{"formula": "Bi1 Te1 U1", "sg": "No. 129", "case": "(001) plane strained biaxially by +3%, remaining dimensions unchanged", "xc": "PBEsol+SOC", "magnetic moment [μB/atom]": 0.74, "expt.": "unstrained Bi1 Te1 U1 (P4/nmm): saturation moment per atom = 0.7333 μB (single crystal, along c, 2 K, VSM magnetisation against field)"}